Within PBE+U, GeZr₂O₆ in C2 is found to have a calculated minimum direct band gap of 4.293 eV. PZT 50/50 in Pmm2 (+1.5% equibiaxial strain in (010)) was studied in LDA, where its calculated minimum direct band gap equals 2.191 eV. Within LAK, Ba2ZrSnO6 in P4/mmm (+1.2% biaxial strain in the (110) plane) is found to have a calculated minimum direct band gap of 4.158 eV. As measured, unstrained BaZr0.5Sn0.5O3 (alloy, Pm-3m) has a band gap of 4.2 eV (UV-vis diffuse reflectance at room temperature). Mg₄Se₃Te in P3m1 was studied in GLLB-SC, where its calculated minimum direct band gap equals 3.530 eV.